Simulation summary

hexagonal Cl3CsMg (P63/mmc) was studied in HSE03, where its computed bandgap energy equals 6.21 eV. Experimentally, it has a band gap of 8.5 eV.
AlB2N3 (Cm) (ε_[001] = -1%, uniaxial) was studied in PBE, where its static ε_r equals 8.6.